DFT results

Q: What does PET-MAD-S 1.6 (machine-learned potential) give for hexagonal K$_2$CdZnP$_2$ in P$\bar{6}$m2?
A: The volume is 26 Å³ per atom.

Task: estimate the GFN1-xTB (tight binding) result for WZ InP (P = 0.5 GPa) (remark: without LO-TO splitting).
Answer: highest zone-center phonon 340 cm⁻¹
In the lab, InP (zinc blende (B3), F-43m) at ambient pressure shows a highest zone-centre phonon of 306.9 cm⁻¹ (confocal micro-Raman).